Calculated properties

PBE gives a (100) slab of sodium iron arsenide (P4/nmm, tetragonal) (7.9 Å film) a net magnetic moment of 0.4 μB/atom.
PBE0@PBE predicts that a slab cut parallel to the (11-20) plane of indium(III) nitride (about 7 Å thick) has a theoretical smallest direct gap of 1.776 eV.
HSE06 gives a sheet of BiSbSeTe2 (Pm) (1 layer) a theoretical band gap of 1.2 eV.
PBE gives a (110) slab of cubic aluminium phosphide (11.6 Å film) an electron affinity of 4.5 eV.
PBEsol gives CsErS4 (P4/nbm, tetragonal) (remark: not the ground state) a net magnetic moment of 0.5 μB/atom.
PET-OMat-S (machine-learned potential) gives a neutral Ga-on-As antisite defect (Ga_As) in Al2AsGa2N3 (P3m1, trigonal) (32-atom cell, from the pure elements) a formation energy of -0.6 eV.
PBEsol predicts that W2MoSi6 (Fmmm) has a lattice constant a of 4.527 Å, a lattice constant b of 7.820 Å, a lattice constant c of 13.58 Å, a density of 8.736 g/cm³, a mean distance to the nearest neighbour of 2.591 Å and a shortest distance between two atoms of 2.583 Å.
PBE predicts that Be substituting for Ga in zinc-blende GaAs (F-43m) (1 in 27) has a lattice constant a of 5.744 Å, a mean distance from the doped site to its 4 nearest neighbours of 2.314 Å and a change in volume per atom of -1.179 %.
PET-MAD-S 1.6 (machine-learned potential) gives a neutral Te vacancy (next to 3 Ge) in a sheet of GeSb2SeTe3 (28-atom cell, from the pure elements) a formation energy of 1.4 eV.
WC gives As2CaPd2 (I4/mmm, tetragonal) a density of states within about 0.2 eV of the Fermi level of 0.381 states/eV per atom.
PBE0@PBE gives Al2GaIn3S2Se4 (Cm, monoclinic) a theoretical band gap of 2.4 eV.
PBE gives a (10-10) slab of hcp hafnium (P6_3/mmc, hexagonal) (8.2 Å film) a work function of 3.9 eV. In experiments on Hf (P63/mmc), the work function is 3.53 eV (thermal work function, thermionic).
PBEsol predicts that a (010) slab of dimolybdenum carbide (Pbcn, orthorhombic) (12.0 Å film) has a work function of 4.2 eV. In experiments on Mo2C (phase not stated), the work function is 4.74 eV.
PBE gives a 2D form of ordered Sn0.5Ge0.5Se (Pmc2_1, orthorhombic) (3 layers) (remark: doubtful) an ionization energy of 4.9 eV.
PBEsol gives a (001) slab of Mo3Nb2 (C2/m, monoclinic) (13.7 Å film) a density of states within about 0.2 eV of the Fermi level of 0.783 states/eV per atom.
rev-vdW-DF2 predicts that a C-for-As substitution (C_As) in omeiite (As2Os) (1 in 16) (remark: doubtful: it includes the strain energy of another functional's geometry) has a substitution energy of 3.7 eV.
r2SCAN+D3(BJ) predicts that a 2D form of cuprous iodide (P3m1, trigonal) (2 layers) has a mean distance to the nearest neighbour of 2.577 Å, a height between the outermost atoms of 11.02 Å and a mean spacing of the layers of 7.201 Å.
LDA gives a (100) slab of CaCu2Si2 (I4/mmm, tetragonal) (4.1 Å film) (remark: doubtful: it includes the strain energy of another functional's geometry) a surface energy of 1.4 J/m2.
revPBE predicts that Ge2PbSi (P3m1, trigonal) (remark: doubtful) has a density of states within about 0.4 eV of the Fermi level of 0.123 states/eV per atom.
PBE0@PBE predicts that a sheet of WMoSTe3 (Pmc21) (1 layer) (remark: doubtful) has an electron affinity of 2.9 eV.
LDA predicts that a (100) slab of tantalum tetratelluride (P4/mcc, tetragonal) (19.8 Å film) has a theoretical band gap of 0.0 eV. Experiment gives bulk TaTe4 (P4/mcc) a band gap of 0 eV (metallic, no gap).
r²SCAN gives a neutral Ga vacancy (site 2 of 5) in InGa5N6 (P1) (24-atom cell) a mean outward shift of the defect site's first shell of neighbours of 0.149 Å and a largest shift of a host atom of 0.197 Å.
r2SCAN+rVV10 predicts that NaCrSe2 (R-3m) (remark: doubtful: it includes the strain energy of another functional's geometry) has a formation energy of -1.1 eV/atom.
PBE gives K2NbO6Sb (Fm-3m, cubic) a mean electronic relative permittivity of 4.923, a long-wavelength refractive index (mean over directions) of 2.219 and a birefringence (extraordinary less ordinary index) of 0.000.
r²SCAN predicts that a slab cut parallel to the (10-11) plane of tellurium (about 10 Å thick) has a work function of 4.4 eV.
PET-OMat-S (machine-learned potential) gives ordered Ga0.4Al0.6As0.8Sb0.2 (R3m, rhombohedral) a volume of 25 Å³/atom.
optB86b-vdW predicts that 2H-tungsten telluride has a formation energy of -0.1 eV/atom. When WTe2 (Pmn21) is measured, the formation enthalpy is -38 kJ/mol (single crystal, 298.15 K, fluorine combustion calorimetry).
PBE+D3(BJ) predicts that a neutral Ga vacancy in MgCdGa4O8 (F-43m) (28-atom cell, from the pure elements) (remark: doubtful: it includes the strain energy of another functional's geometry) has a formation energy of 9.1 eV.
rev-vdW-DF2 gives a 2D form of rhombohedral graphite (carbon) (R-3m, rhombohedral) (2 layers) a cleavage energy of 0.4 J/m2.
PBE gives a (0001) film of W2Mo5 (about 13 Å thick ({111} on the underlying cubic axes)) a work function of 4.0 eV.
PBE gives a neutral Ga-site vacancy (V_Ga) (site 2 of 5) in AlAs6Ga5 (P3m1, trigonal) (36-atom cell) a theoretical gap between filled and empty levels of 0.000 eV.
r²SCAN predicts that a neutral Ac-site vacancy (V_Ac) in Ac3In (P6_3/mmc, hexagonal) (24-atom cell) has a density of states within about 0.4 eV of the Fermi level of 1.069 states/eV per atom.